Computed values

| formula | symmetry | system | functional | remark | result | experiment |
|---|---|---|---|---|---|---|
| Ga$_2$B$_4$As$_3$Sb$_3$ | No. 156 | neutral arsenic-on-boron antisite defect (AsB) (site 2 of 4), 36-atom cell | rSCAN | doubtful | total magnetic moment per cell 0.318 Bohr magnetons; max. atomic spin moment m$_s$ 0.020 Bohr magnetons | - |
| Y4C5 | Pbam | Si substituting for C (site 3 of 3), 1 in 20 | HSE06 hybrid DFT | - | energy of substitution 1.7 eV | - |
| Y$_5$SbBi$_4$ | No. 87 | - | WC | doubtful: it includes the strain energy of another functional's geometry | formation enthalpy -1.0 eV/atom | - |
| BaNiGa$_2$(11-20) | No. 166 | 8.3 Å film | r2SCAN+SOC | - | WF 3.0 eV | - |
| La$_2$Sc | No. 155 | potassium-on-lanthanum substitution (KLa) (next to 6 La and 6 Sc), 1 in 16 | r2SCAN meta-GGA | - | electronic density of states near the Fermi level (within about 0.4 eV) 1.510 states/eV per atom | - |
| BaGeOsO$_6$ | No. 149 | neutral native germanium interstitial (Ge$_\text{i}$), 27-atom cell, from the pure elements | r2SCAN meta-GGA | - | ΔE$_f$ -0.9 eV | - |
| PdGeS$_3$ | - | indium-on-palladium substitution (InPd) in a sheet, 1 in 4 | GGA-PBEsol | - | lattice parameter a 3.491 Å; b-axis lattice constant 5.992 Å; average bond length at the dopant site (4 nearest neighbors) 2.567 Å | - |
| ordered PbS$_{0.75}$Se$_{0.25}$ | No. 2 | arsenic-on-selenium substitution (AsSe), 1 in 4 | vdW-DF2 | doubtful | total magnetic moment per cell 0.168 Bohr magnetons; max. atomic spin moment m$_s$ 0.032 Bohr magnetons | - |
| Cu2SnP2 | P-3m1 | (10-11) surface, 8.8 Å film | DFT-LDA | doubtful: it includes the strain energy of another functional's geometry | surface energy γ 0.6 J m-2 | - |
| Pd$_7$SnP$_2$Te$_2$ | No. 139 | sulfur-on-phosphorus substitution (SP), 12.5% S | r2SCAN meta-GGA | - | electronic density of states near the Fermi level (within about 0.4 eV) 0.393 states/eV per atom | - |
| LiFePb$_2$O$_6$ | No. 15 | - | r2SCAN meta-GGA | not the ground state | average volume per atom 13 Å3/atom | - |
| Ir$_3$Co | - | (100)-oriented slab, about 8 Å thick, with Fe for the outermost Co | GGA-PBEsol | doubtful: the run may have ended in a false, metastable or unconverged electronic or spin state | degree of spin polarisation around E$_F$ -8.62 % | - |
| RuRh2Ga3 | P-3m1 | (10-10) surface, 11.0 Å film | r2SCAN meta-GGA | - | surface energy γ 2.0 J m-2 | - |
| LaOs4As12 | Im-3 | neutral Os vacancy, 34-atom cell | r2SCAN meta-GGA | - | electronic density of states near the Fermi level (within about 0.4 eV) 0.181 states/eV per atom | - |
| Sr$_2$Pt$_5$Ag$_5$ | No. 47 | gold-on-platinum substitution (AuPt) (next to 5 Ag and 3 Pt), 1 in 10 | r2SCAN meta-GGA | - | electronic density of states near the Fermi level (within about 0.4 eV) 0.334 states/eV per atom | - |
| Cu6BiAsTe8 | Amm2 | - | mBEEF | doubtful: it includes the strain energy of another functional's geometry | alloy formation enthalpy from the I-42m parent compounds Cu$_3$AsTe$_4$ and Cu$_3$BiTe$_4$ 5.663 meV per atom | - |
| CaAg$_2$S$_2$(11-20) | No. 164 | 10.3 Å film | HISS | - | calculated energy band gap 2.4 eV | - |
| CuAu$_5$Sn$_4$(110) | No. 79 | 17.8 Å film | N12 | - | WF 4.0 eV | - |
| copper(II) chromite (CuCr$_2$O$_4$) | No. 227 | neutral missing copper atom (VCu), 28-atom cell | r2SCAN meta-GGA | - | electronic density of states near the Fermi level (within about 0.4 eV) 0.514 states/eV per atom; degree of spin polarisation around E$_F$ 99.93 %; total magnetic moment per cell 19 Bohr magnetons; max. atomic spin moment m$_s$ 2.350 Bohr magnetons | - |
| SrCuSF | P4/nmm | (100) surface, 17.5 Å film | HSE06 hybrid DFT | - | average nearest-neighbor distance 2.377 Å; separation of the film's two opposite outermost atomic planes 16.46 Å; closest atom–atom distance 2.238 Å | - |
| Hf$_3$NbAl$_2$C$_2$ | No. 156 | - | GGA-PBEsol | - | electronic density of states near the Fermi level (within about 0.2 eV) 0.334 states/eV per atom; polycrystalline shear modulus in the Voigt-Reuss-Hill approximation 113.0 GPa; isotropic Young's modulus in the Voigt–Reuss–Hill (VRH) scheme 272.4 GPa; elastic stiffness constant C$_{11}$ 308.6 GPa; elastic stiffness constant C$_{12}$ 74.51 GPa; elastic stiffness constant C$_{13}$ 88.64 GPa | - |
| Sr3Cu2Ga7 | C2/m | Ni substituting for Cu, 1 in 6 | GGA-PBEsol | - | energy of substitution -0.2 eV | - |
| CrAlSe$_3$ | No. 11 | ultrathin sheet, 2 layers | HISS | - | net magnetization 0.6 μB/atom | - |
| anti-bixbyite trimagnesium dinitride | - | iron-on-magnesium substitution (FeMg), 1 in 24 | HSE06 hybrid DFT | - | calculated widest gap in the density of states around E$_F$ 1.733 eV; calculated electronic gap between occupied and empty levels 1.733 eV; total magnetic moment per cell 4 Bohr magnetons; max. atomic spin moment m$_s$ 3.323 Bohr magnetons | undoped Mg3N2 (Ia-3): band gap 2.8 eV |